First-principles data

1. Cs2NaBiF6 (space group Fm-3m): LDA+U calculated energy gap 4.90 eV
2. InY2AlN4 (space group P-4m2): SCAN (remark: doubtful) directionally averaged hole effective mass (harmonic mean) 1.759 m0
3. MgDy (space group Pm-3m): DFT (PBEsol) crystal density 5.780 g/cc, average nearest-neighbour interatomic distance 3.267 Å, a 3.772 Å, Dy-site bond length averaged over the 8 nearest neighbours 3.267 Å; vs experiment: a = 3.759 Å (powder, diffraction)
4. SnReS2Te2 (space group P3m1): MACE-MPA-0 (machine-learned potential) (remark: doubtful: it includes the strain energy of another functional's geometry) E_f 0.00 eV atom⁻¹
5. SmNi4C4 (space group P42/n): DFT (PBE) E_f 0.12 eV atom⁻¹
6. HfZrW2Cr2 (space group Imm2): SevenNet-0 (machine-learned potential) V/N 16.9 Å³ per atom
7. wurtzite BP (space group P63mc), at 5 GPa: DFT (PBEsol) lowest zone-center optical phonon frequency (negative if imaginary) 207.4 cm⁻¹, relative permittivity ε_r (electronic contribution, averaged over directions) 9.259; vs experiment: BP (zinc-blende, F-43m) at ambient pressure: electronic permittivity = 8.2
8. M'-YTaO4 (space group P2/c), -3.6% biaxial strain in the (001) plane: DFT (PBE) calculated minimum direct energy gap 4.368 eV; vs experiment: unstrained YTaO4 (C2/c): optical gap = 5.0 eV (single crystal, absorption edge from Tauc plots of polarized transmittance)
9. Ni2CuSn (space group Fm-3m): DFT (PBEsol) E_f -0.18 eV atom⁻¹
10. TaWMoAs3 (space group P3m1), on the lattice of TaWMoP3: DFT (PBEsol) ρ_0λ along c 10.98 10⁻¹⁶ Ω m²
11. YSi2NbO8 (space group I-4m2): DFT (PBE) crystal density 4.485 g/cc, average nearest-neighbour interatomic distance 1.730 Å, a 6.733 Å, lattice constant c 5.978 Å, Y-site bond length averaged over the 8 nearest neighbours 2.298 Å
12. SrPbTi2O6 (space group P4/mmm), at 3 GPa: DFT (PBE) (remark: doubtful) directionally averaged hole effective mass (harmonic mean) 1.442 m0
13. β-quartz SiO2, +1.6% biaxial strain in the (0001) plane: non-SCC DFTB (tight binding) total energy per atom referenced to zero strain 2.857 meV per atom, average in-plane stress (tensile positive) 2.205 GPa
14. Hf2TaSe6, 2D sheet, +1.6% biaxial strain in its plane: DFT-LDA DOS within ~0.2 eV of E_F 0.359 states/eV per atom
15. wurtzite ZnS (space group P63mc), -3% uniaxial strain along [11-20]: SevenNet-0+D3(BJ) (machine-learned potential) total energy per atom referenced to zero strain 4.627 meV per atom, uniaxial tensile stress (negative in compression) -2.526 GPa
16. Ta3W3N4 (space group P4mm), -0.5% uniaxial strain along [110]: DFT (PBEsol) calculated energy gap 0.00 eV
17. Rb3BiSbCl9 (space group P3m1): DFT (PBEsol) (remark: doubtful: it includes the strain energy of another functional's geometry) E_f -1.46 eV atom⁻¹
18. KSrFe4As4 (space group C2/m), +1% uniaxial strain along [001]: DFT (PBE) calculated energy gap 0.00 eV
19. Fe2PtNi (space group Pmmm), +4.5% biaxial strain in the (010) plane: PET-OMat-S (machine-learned potential) total energy per atom referenced to zero strain 29.09 meV per atom, average in-plane stress (tensile positive) 7.614 GPa
20. RbLiNb2O6 (space group R32), on the lattice of KLiNb2O6: HSE06@PBE calculated energy gap 3.72 eV
21. LiZnC12 (space group P6/mmm), -0.8% biaxial strain in the (11-20) plane: DFT (PBE) V/N 13.3 Å³ per atom
22. HfTiO4 (space group I-4m2): DFT (PBE) (remark: doubtful) electron effective mass m* 0.83 m0
23. RuPd2NiGe2 (space group P-4m2), -0.5% biaxial strain in the (001) plane: DFT (PBEsol) V/N 14.1 Å³ per atom
24. IrFeCTe (space group Pmn21): revPBE calculated energy gap 0.00 eV
25. MnFe2Co2 (space group Fmmm), +0.75% biaxial strain in the (001) plane: DFT (PBE) total magnetic moment per atom 2.08 μ_B/atom
26. Na2CuCl3 (space group P-3m1): DFT (PBEsol) (remark: doubtful) directionally averaged hole effective mass (harmonic mean) 2.786 m0
27. Zn3SiO5 (space group P4/nmm), +0.5% biaxial strain in the (001) plane: DFT (PBE) total energy per atom referenced to zero strain 0.252 meV per atom, average in-plane stress (tensile positive) 0.951 GPa
28. Sc2InN3 (space group C2/m): DFT-LDA In-site bond length averaged over the 6 nearest neighbours 2.287 Å
29. Mn2SiMoO7 (space group Cm): PBE+U directionally averaged hole effective mass (harmonic mean) 1.455 m0, maximum spin magnetic moment on a single atom 4.519 μB
30. Hf2ZrC3 (space group I4/mmm), on the lattice of Hf2TiC3: PET-OMat-S (machine-learned potential) (remark: without LO-TO splitting) ω_max(Γ) 676 cm⁻¹
31. NaLaTi2O6 (space group I-42m), at 2 GPa: optB88-vdW (remark: doubtful) electron effective mass m* 0.70 m0
32. BaPbSn2O6 (space group Pmm2): MACE-MPA-0 (machine-learned potential) V/N 14.5 Å³ per atom